Simulation summary

PET-OMat-S (machine-learned potential) gives tetragonal ordered Ta0.5Nb0.5Ru3 (space group P4/mmm) (-1.5% uniaxial strain along [100]) a volume of 14.8 Å³ per atom. PBE+D3(BJ) predicts that wurtzite aluminium phosphide (space group P63mc) has a volume of 20.3 Å³ per atom. r2SCAN meta-GGA predicts that orthorhombic ordered Hf0.5Zr0.5O2 (space group Pmn21) (at 20 GPa) has a volume of 11.5 Å³ per atom. MACE-MPA-0 (machine-learned potential) gives monoclinic Ga5P2As2Sb (space group Cm) a volume of 23.5 Å³ per atom. MACE-MPA-0 (machine-learned potential) predicts that cubic Eu3Pt4In4 intermetallic (space group I-43m) has a volume of 25.6 Å³ per atom. r2SCAN meta-GGA predicts that orthorhombic strontium titanium oxide (SrTiO3) (space group Amm2) (+1% biaxial strain in the (010) plane) has a volume of 12.2 Å³ per atom. Experimentally, unstrained SrTiO3 (Pm-3m) has a volume of 11.85 Å³/atom (diffraction). DFT-LDA predicts that tetragonal copper tin oxide (CuSnO2) (space group P4mm) (remark: doubtful: it relaxed to a cell whose proportions differ from the given one's by over 8%) has a volume of 13.7 Å³ per atom. r2SCAN meta-GGA predicts that orthorhombic lead titanium tin oxide (Pb2TiSnO6) (space group Pmm2) has a volume of 13.1 Å³ per atom. WC predicts that trigonal ordered Cd0.5Zn0.5O (space group P3m1) has a volume of 13.9 Å³ per atom. PET-MAD-S 1.6 (machine-learned potential) gives hexagonal Na2NCl (space group P-6m2) a volume of 19.0 Å³ per atom. DFT (PBE) gives hexagonal ordered NaMg0.5Cd0.5 (space group P63/mmc) (+1.5% uniaxial strain along [1-100]) a volume of 28.5 Å³ per atom. DFT (PBEsol) gives WMoSi2C4 (space group P3m1) (P3m1 order with 40% unlike pairs) a volume of 11.5 Å³ per atom. MEAM (force field) predicts that NiMn (space group R-3m) has a volume of 11.7 Å³ per atom. Experimentally, NiMn (P4/mmm) has a volume of 11.89 Å³/atom (diffraction). MACE-MPA-0 (machine-learned potential) gives Ag3Cu3Sn2 (space group Pm) (+1.5% biaxial strain in the (001) plane) a volume of 17.2 Å³ per atom. DFT-LDA gives hexagonal AuZn intermetallic (space group P63/mmc) a volume of 17.4 Å³ per atom. In experiments on AuZn (Pm-3m), the volume is 15.58 Å³/atom (diffraction). DFT (PBEsol) gives Na2Mg2CTe (space group Pmm2) a volume of 23.9 Å³ per atom.